Mo2Ta2S5Te3 (space group P3m1) was studied in HSE (remark: doubtful: it includes the strain energy of another functional's geometry), where its formation energy equals -0.8 eV per atom.
Within r²SCAN, Ca3Ag4In2 (space group C2/m) (-1.2% uniaxial strain along [100]) is found to have an a of 11.16 Å, a b lattice parameter of 4.796 Å, a length of lattice vector c of 9.090 Å, a crystal density of 5.878 g/cm³, an avg. NN distance r_NN of 2.917 Å and a shortest Ca–neighbor distance in the first coordination shell of 3.132 Å.
Within PET-MAD-S 1.6 (machine-learned potential), wurtzite-stannite Cu2CdGeS4 (+1% biaxial strain in the (010) plane) is found to have a volume per atom of 20 A^3/atom. In the lab, unstrained Cu2CdGeS4 (Pmn21) shows a volume of 19.85 Å³/atom (diffraction).
Within optB88-vdW, PbSiC2 (space group Pmm2) (remark: doubtful) is found to have a mean Fermi speed of 6.943 10⁵ m/s.
Within AM05, MoRu2 (space group C2/m) (+1% uniaxial strain along [100]) is found to have a volume per atom of 14 A^3/atom.
Within OFR2, Zr3Ir2RhIn3 (space group P-62m) is found to have a volume per atom of 18 A^3/atom.
V2Sn3S6Se4 (space group P3m1) (+2% uniaxial strain along [11-20]) was studied in rev-vdW-DF2, where its spin polarisation in the vicinity of the Fermi level equals 68.26 %, its maximum local spin moment equals 1.216 μ_B, its strain energy per atom equals 2.317 meV atom⁻¹ and its uniaxial normal stress (compression negative) equals 1.641 GPa.
Sc4Ru3Pd (space group I4/mmm) was studied in LDA, where its calculated bandgap equals 0.0 eV.
Cr7Ge (space group Pm-3) was studied in r²SCAN+rVV10, where its N(E) within ~0.2 eV of E_F equals 0.756 states/eV per atom.
Within SevenNet-0 (machine-learned potential), CuLi2IrH6 (space group P-3m1) is found to have an elastic tensor component C11 of 47.83 GPa, an elastic tensor component C12 of 18.81 GPa, an elastic tensor component C13 of 8.89 GPa, an elastic tensor component C33 of 153.1 GPa and an elastic tensor component C44 of -0.25 GPa.
BaGe3Te4 (space group Pm) (-0.75% biaxial strain in the (100) plane) was studied in B3LYP, where its calculated minimum vertical band gap equals 1.441 eV.
Mn2Co4SiGe (space group P4/mmm) was studied in WC, where its magnetization M equals 1.2 μ_B/atom.
Within HSE06+D3(BJ), C8H10N2Se6 (space group P1) is found to have a calculated bandgap of 0.3 eV.
Within r²SCAN, Mg2Pt2ZnIn (space group P-4m2) (at 8 GPa) is found to have an a of 4.264 Å, a length of lattice vector c of 6.062 Å, a crystal density of 9.323 g/cm³, an avg. NN distance r_NN of 2.602 Å, a shortest Zn–neighbor distance in the first coordination shell of 2.573 Å and a maximum distance from Zn to its first-shell neighbors of 2.573 Å.
Within GGA-PBEsol, Ca2Co2N3 (space group C2/m) is found to have a crystal density of 4.683 g/cm³, an avg. NN distance r_NN of 2.005 Å, an a of 9.870 Å, a b lattice parameter of 3.313 Å, a length of lattice vector c of 5.451 Å and a β angle of the conventional unit cell of 107.2 deg.
Within DD-r²SCANH, C20H14F4O4 (space group P-1) (at 2 GPa) is found to have a calculated bandgap of 4.7 eV.